{"formula": "Mg2GeSiN4", "sg": "I-4", "case": "at 5 GPa", "xc": "GGA-PBEsol", "calculated band gap [eV]": 3.43}
{"formula": "SrTiO3", "sg": "P4mm", "xc": "PBE+SOC", "average volume per atom [Å3/atom]": 12.3, "expt.": "SrTiO3 (Pm-3m): volume 11.91 Å³/atom (diffraction)"}
{"formula": "InOCl", "case": "sheet, -1.2% biaxial strain in its plane", "xc": "HSE06", "E_vac − E_VBM [eV]": 8.68}
{"formula": "BaSrHf2O6", "sg": "P4/mmm", "case": "+2% uniaxial strain along [110]", "xc": "r²SCAN", "effective mass of electrons [m₀]": 0.49}
{"formula": "ordered In0.5Ga0.5S", "sg": "R3m", "xc": "PET-OMAD-S+D3(BJ) (machine-learned potential)", "bulk modulus K [GPa]": 40}
{"formula": "diamond cubic Si", "sg": "Fd-3m", "xc": "PET-OMAD-S (machine-learned potential)", "average volume per atom [Å3/atom]": 20.1, "expt.": "volume 20.02 Å³/atom (300 K, diffraction)"}
{"formula": "Al8BC5", "sg": "R-3m", "case": "+1.6% uniaxial strain along [0001]", "xc": "PET-OMat-S (machine-learned potential)", "average volume per atom [Å3/atom]": 12.1}
{"formula": "CsRbPdHgI6", "sg": "P42/mmc", "xc": "HSE06", "remark": "doubtful: it includes the strain energy of another functional's geometry", "ΔE relative to the I-4m2 configuration [meV/atom]": -0.192}